Formula, Space group, System, Method, Remark, Result, expt.
SiF4, I-43m, -, rev-vdW-DF2, -, V/N 16.1 Å³ per atom, volume 15.83 Å³/atom (diffraction)
In4CdSb4Se, "R3m, #160", point defect H_i, the study of a defect in HSE06 (with r2SCAN+rVV10's lattice and size correction), -, H⁺ interstitial formation energy at the valence band edge with respect to gas-phase H2 (HSE06 hybrid functional) 1.25 eV, -
Sn15GaCu48, "Fmm2, #42", -, DFT (r2SCAN), -, total magnetic moment per atom 0.00 μB/atom, -
MnSnTeO6, P321, -, DFT (r2SCAN), the magnetic order is undecided, total magnetic moment per atom 0.00 μB/atom, "saturation moment per atom 0.5444 μB (chiral trigonal, MnSb2O6 type, powder, 2.5 K, pulsed-field magnetisation)"
Ga8Cd15Ag8GeS32, "P1, #1", -, r2SCANh, -, theoretical energy gap 1.72 eV, -
PdCd7Cu16O32, "I-4, #82", -, r2SCAN+U, -, total magnetic moment per atom 0.04 μB/atom, -
Zr4CuGe, I422, -, "a search for other structures (r2SCAN, from learned potentials' guesses)", -, energy above this phase of the most stable alternative polymorph from a structure search 7 meV atom⁻¹, -
Bi2ZnTi4, "I4/mcm, #140", -, r2SCAN+rVV10, -, ρ 8.04 g/cc; decomposition energy (negative if stable) -7 meV atom⁻¹; cohesive energy per atom 4.06 eV/atom; D(EF) 0.63 per eV per atom, -
RuTi7Al16O40, "Fmm2, #42", -, hybrid DFT (HSE06), -, theoretical energy gap 2.25 eV, -
Ti8C4N (01-12), "R-3m, #166", -, the study of adsorption in HSE06+D4 (starting from r2SCAN's structures), -, adsorption energy ΔE_O calculated with HSE06+D4 -3.88 eV, -
Bi3Ga5O12, Ia-3d, "neutral Ga vacancy, Ga-rich", DFT (r2SCAN), -, E_f 7.30 eV, -
CdPr2Si2 (211), "P4/mbm, #127", -, DFT (r2SCAN), -, surface energy γ 1.10 J/m², -
orthorhombic perovskite strontium zirconium trioxide (001), "Pnma, #62", -, DFT (r2SCAN), with the H2O split, H2O adsorption energy (ΔE_ads) at a cationic metal or metalloid center -1.96 eV; CO adsorption energy minus H2O adsorption energy on a metal/metalloid cation 1.54 eV, -
ZnIrNb, "F-43m, #216", -, DFT (r2SCAN), -, max. atomic moment 0.53 μ_B; Js 0.23 T; absolute value of the spin polarization at EF 2 %; FM stabilisation energy against the most favourable competing order 18 meV per magnetic atom, -
W2Mo3Si3, Ibam, -, DFT (r2SCAN), -, E_f -0.30 eV/atom, -
Cd5SeS4, "Cmc2_1, #36", -, DFT (r2SCAN), -, elastic shear modulus 16 GPa; Young's modulus (Y) 45 GPa, -
ZrUC2, "R-3m, #166", point defect Cl_i, DFT (r2SCAN), "with one C atom pushed out of its site, with the framework broken", Eb of one added Cl atom -0.65 eV, -
RuNi7, "Fm-3m, #225", -, DFT (r2SCAN), -, total magnetic moment per atom 0.90 μB/atom, -
CaAs2O6, "P-31m, #162", -, DFT (r2SCAN), -, elastic shear modulus 73 GPa; Young's modulus (Y) 184 GPa, -
ZnGa8V7O24, P-3m1, -, r2SCAN+U, the magnetic order is undecided, max. atomic moment 1.59 μ_B; Js 0.37 T; FM stabilisation energy against the most favourable competing order 0.0 meV per magnetic atom, -
SnCuZr (101), "Pnma, #62", -, DFT (r2SCAN), -, r2SCAN-calculated energy of nondissociative adsorption of H2 -0.55 eV, -
AgCu72Si23, "P-6m2, #187", -, DFT (PBEsol), -, E_f -0.10 eV/atom, -
Ga2ZnGeN4, "I-42m, #121", -, hybrid DFT (HSE06), -, "p-type Fermi surface complexity factor calculated with the HSE06 hybrid functional 1.6; HSE06 hole effective mass along the lightest direction 0.78 m0; maximum effective mass of holes over all directions with the HSE06 hybrid functional 1.00 m0; minimum same-k energy spacing between the topmost valence band and the next near the valence band maximum in HSE06 0.01 eV; assured p-type complexity factor at the HSE06 level 1.6; assured m*_DOS,h (HSE06) 1.27 m0", -
AlSn7O16, Immm, -, r2SCANh, -, E_f -1.90 eV/atom, -